Q: What does PBEsol give for the neutral point defect V_{N} (next to 1 Al and 3 Ga) in GaAl2N3 (P3m1) (24-atom host supercell)?
A: The calculated widest band gap in the vicinity of the Fermi level is 1.708 eV and the calculated gap between the highest occupied and lowest unoccupied levels is 0.000 eV.
Measurements on GaAl2N3 (alloy, P63mc) find a band gap of 4.87 eV (film, optical transmittance and reflectance).